* CaPb2 [P63/mmc, no. 194]: r²SCAN DOS within ~0.4 eV of EF 0.376 states/eV per atom
* CoNi2Si6 [P-3m1, no. 164]: GGA-PBE unit-cell edge length a 3.820 angstrom, c-axis length 9.333 angstrom, mass density 4.854 g/cm^3, average distance from each atom to its closest neighbor 2.314 angstrom, distance from silicon to the closest atom in its first coordination shell 2.286 angstrom, longest Si bond length in the first coordination shell 2.699 angstrom
* Pb2SnTiO6 [Pmm2, no. 25]: GGA-PBEsol electron effective mass 0.60 m_0
* ZrGeO4 [Pmn21]: rigid-ion Morse (force field) bulk modulus B0 270 GPa [lab value: ZrGeO4 (I41/a): bulk modulus = 238 GPa (high-pressure angle-dispersive powder X-ray diffraction)]
* HgCdS2 [P63mc, no. 186]: Stillinger-Weber (force field) average volume per atom 25 Å³/atom
* Sn2GeC [P-4m2, no. 115]: PET-MAD-S 1.6 (machine-learned potential) elastic modulus C44 45.36 GPa, Hill-averaged Poisson ratio 0.300, estimated Vickers hardness (empirical correlation) 5.560 GPa, isotropic aggregate VP 4.580 km/s, isotropic aggregate VS 2.448 km/s, elastic Debye temperature θD 291.6 K
* L12 VRh3, +2.4% [001] uniaxial strain, lateral dimensions fixed: GGA-PBEsol DOS within ~0.2 eV of EF 0.634 states/eV per atom, ⟨vF⟩ 4.606 10⁵ m/s, energy difference ΔE with respect to the unstrained lattice 10.15 meV/atom, uniaxial stress (tension positive) 10.22 GPa
* LuSi2NbO8 [I-4m2, no. 119], under biaxial strain of -1.5% in the (001) plane: GGA-PBE theoretical minimum vertical band gap 2.783 eV
* Li6CSe [P-6m2], at 9 GPa: r²SCAN unit-cell edge length a 3.863 angstrom, c-axis length 6.886 angstrom, mass density 2.475 g/cm^3, average distance from each atom to its closest neighbor 2.080 angstrom, distance from carbon to the closest atom in its first coordination shell 1.997 angstrom, longest C bond length in the first coordination shell 1.997 angstrom
* TiTaRu2 [P4/mmm, no. 123], at a pressure of 2 GPa: r²SCAN DOS within ~0.2 eV of EF 0.710 states/eV per atom, ⟨vF⟩ 3.162 10⁵ m/s
* LaCuOSe (lanthanum copper oxyselenide) [P4/nmm, no. 129], under biaxial strain of -1.5% in the (110) plane: AM05 theoretical minimum vertical band gap 1.654 eV [lab value: unstrained LaCuOSe (ZrCuSiAs type, P4/nmm): band gap = 2.8 eV]
* KLaSn2O6 [P4/mmm]: MACE-MPA-0 (machine-learned potential) (remark: without LO-TO splitting) highest-frequency Γ mode without LO–TO splitting 704 1/cm